Within r²SCAN, Ru2 V1 Zn1 (space group P4/mmm, No. 123) is found to have a cell volume per atom of 13.3 Å3/atom.
Ga2 Te5 (space group I4/m, No. 87) (+2.25% [100] uniaxial strain) was studied in LDA, where its cell volume per atom equals 29.7 Å3/atom.
Within GGA-PBEsol, BaZrN2 (space group P4/nmm) (at 12 GPa) is found to have a cell volume per atom of 16.2 Å3/atom.
In experiments on TeO3 (R-3c) at ambient pressure, the volume is 11.35 Å³/atom (diffraction). Within PET-OMAD-S (machine-learned potential), TeO3 (space group R-3c) (at 2 GPa) is found to have a cell volume per atom of 12.0 Å3/atom.
Hf1 Sn2 (space group Cmcm, No. 63) (-0.75% biaxial strain parallel to (001)) was studied in AM05, where its cell volume per atom equals 21.9 Å3/atom.
Ag2 Al1 In1 S2 Se2 (space group C2, No. 5) was studied in r²SCAN, where its cell volume per atom equals 24.5 Å3/atom.
As1 Ga3 In1 P3 (space group R3m, No. 160) (-0.5% biaxial strain parallel to (0001)) was studied in rVV10, where its cell volume per atom equals 23.1 Å3/atom.
Within PET-OMAD-S (machine-learned potential), BaRhSi2 (space group R-3m) is found to have a cell volume per atom of 21.2 Å3/atom.
In experiments on H2 K1 N1 (P21/m), the volume is 13.86 Å³/atom (diffraction). H2 K1 N1 (space group P21/m, No. 11) was studied in PET-OMAD-S (machine-learned potential), where its cell volume per atom equals 12.9 Å3/atom.
Au1 Ba4 Cl2 Cu1 O4 (space group C2/m, No. 12) was studied in HISS, where its cell volume per atom equals 25.3 Å3/atom.
Ca8 Ge1 P2 Sn1 (space group I4/mmm, No. 139) was studied in HSE, where its cell volume per atom equals 29.9 Å3/atom.
Li2Tl2STe3 (space group C2) (-1% biaxial strain in the (001) plane) was studied in MACE-MPA-0 (machine-learned potential), where its cell volume per atom equals 31.3 Å3/atom.
Within GGA-PBEsol, ScPtPdIn (space group F-43m) is found to have a cell volume per atom of 17.1 Å3/atom.
Within GGA-PBEsol, B4 Hf1 Zr1 (space group P6/mmm, No. 191) is found to have a cell volume per atom of 9.9 Å3/atom.
Within r2SCAN50, Cl4 Cs2 Yb1 (space group I4/mmm, No. 139) is found to have a cell volume per atom of 36.3 Å3/atom.
Within r2SCAN+D3(BJ), Cd6 S1 Se5 (space group P3m1, No. 156) is found to have a cell volume per atom of 27.8 Å3/atom.
As1 Na3 S4 (space group I-43m, No. 217) was studied in r2SCAN-L, where its cell volume per atom equals 22.0 Å3/atom.
When Ni2 V1 (Immm) is measured, the volume is 11.57 Å³/atom (diffraction). Ni2 V1 (space group Cmcm, No. 63) was studied in GGA-PBEsol, where its cell volume per atom equals 11.1 Å3/atom.
Within HISS+SOC, Hg1 S2 Sn1 (space group P-3m1, No. 164) is found to have a cell volume per atom of 27.2 Å3/atom.
Al4 Ga1 In1 P2 Sb4 (space group Cm, No. 8) was studied in HSE, where its cell volume per atom equals 26.9 Å3/atom.
Na2PbBr4 (space group Cmmm) was studied in r²SCAN, where its cell volume per atom equals 31.6 Å3/atom.
As measured, Bi2 Se2 Te1 (R-3m) has a volume of 29.43 Å³/atom (diffraction). Bi2 Se2 Te1 (space group Immm, No. 71) was studied in LDA, where its cell volume per atom equals 31.8 Å3/atom.
C2 Hf1 Nb1 (space group R-3m, No. 166) (+2% biaxial strain parallel to (11-20)) was studied in LDA, where its cell volume per atom equals 11.7 Å3/atom.
In experiments on Se (P21/c), the volume is 29.81 Å³/atom (299 K, diffraction). Within rVV10, Se (space group P3221) is found to have a cell volume per atom of 28.5 Å3/atom.
Al1 As2 Ga3 P2 (space group Fmm2, No. 42) was studied in PET-OMAD-S (machine-learned potential), where its cell volume per atom equals 21.4 Å3/atom.
Experiment gives Nb5 Ni1 (Fd-3m) a volume of 16.44 Å³/atom (diffraction). Nb5 Ni1 (space group P4/mmm, No. 123) was studied in SevenNet-l3i5 (machine-learned potential), where its cell volume per atom equals 17.1 Å3/atom.
Within LDA+U, Na3 O4 V1 (space group I-42m, No. 121) is found to have a cell volume per atom of 14.0 Å3/atom.
Mg1 Mn3 O1 Te3 (space group C2, No. 5) was studied in GGA-PBEsol, where its cell volume per atom equals 22.7 Å3/atom.
Within LDA, Ag1 Au1 Cl6 (space group R-3, No. 148) is found to have a cell volume per atom of 21.2 Å3/atom.
Within r²SCAN, Mo1 Ta4 Ti1 (space group C2/m, No. 12) (+0.75% [100] uniaxial strain) is found to have a cell volume per atom of 17.5 Å3/atom.
Within PET-MAD-S 1.6 (machine-learned potential), F6 Ra1 Sn1 (space group R-3, No. 148) (12 GPa) is found to have a cell volume per atom of 13.0 Å3/atom.
Within r2SCAN+SOC, Ga1 In1 P1 Sb1 (space group I212121, No. 24) is found to have a cell volume per atom of 27.1 Å3/atom.